formula; space group; system; expt.; functional; remark; result
C2HfTi; R-3m; neutral H(i), 28-atom simulation cell; -; r2SCAN; -; largest host-atom relaxation distance 0.105 Å
Ga3InS4; P3m1; Te(S) (site 2 of 4), site fraction 1/16; -; PET-OMat-S+D3(BJ) (machine-learned potential); -; ΔE_sub 1.00 eV
SrPb; Cmcm; (010) surface, 6.2 Å film; -; PBE; -; "⟨dNN⟩ 3.358 Å; separation of the film's two opposite outermost atomic planes 3.086 Å; shortest interatomic distance 3.205 Å"
BiGe2SbTe5; Cm; -; -; SevenNet-l3i5 (machine-learned potential); -; cell volume per atom 33.0 Å³/atom
In2TeSe; P63mc; Cd substituting for In (next to 1 In and 3 Se), 1 in 16; -; HSEsol; doubtful; "cell spin magnetic moment 0.500 μ_B; highest spin moment of any atom 0.066 μ_B"
Ge2O6Sn; C2/c; Bi(Sn), site fraction 1/4; -; r2SCAN+rVV10; doubtful: it includes the strain energy of another functional's geometry; ΔE_sub 2.86 eV
CrPt4V; C2/m; -; -; MACE-MPA-0 (machine-learned potential); not the ground state; lowest optical-branch frequency at the BZ center (negative for an imaginary mode) 70.87 1/cm
N2ScTa; P63/mmc; O(N), site fraction 1/16; -; r2SCAN; -; ΔE_sub -0.78 eV
GeLaNbO8Si; I-4m2; -; -; PBEsol; -; cell volume per atom 12.3 Å³/atom
rock salt PbTe; -; (001) facet, 19.3 Å thick film; -; WC; doubtful: it includes the strain energy of another functional's geometry; specific surface energy 0.24 J m⁻²
MoS4Zr; R3m; Ta(Zr), site fraction 1/4; -; rev-vdW-DF2; doubtful; N(E) within ~0.4 eV of EF 0.282 states/eV per atom
AlAsB2P2; P3m1; -; -; PBEsol; -; cell volume per atom 14.5 Å³/atom
β-tridymite O2Si; -; -; volume = 15.23 Å³/atom (diffraction); PBE; -; cell volume per atom 17.6 Å³/atom
CdMg4O5; Immm; (010) facet, 4.3 Å thick film; -; LDA; -; specific surface energy 0.96 J m⁻²
AuCuSn2; P-3m1; -; -; PBE; -; "N(E) within ~0.2 eV of EF 0.339 states/eV per atom; Fermi velocity averaged over the Fermi surface 11.05 10⁵ m/s; isotropic shear modulus μ (Hill approximation) 26.68 GPa; Hill-averaged Young's modulus 71.71 GPa; C11 102.3 GPa; C12 67.80 GPa"
Cd2SSe; P3m1; -; -; PBEsol+D3(BJ); -; me* 0.07 m_0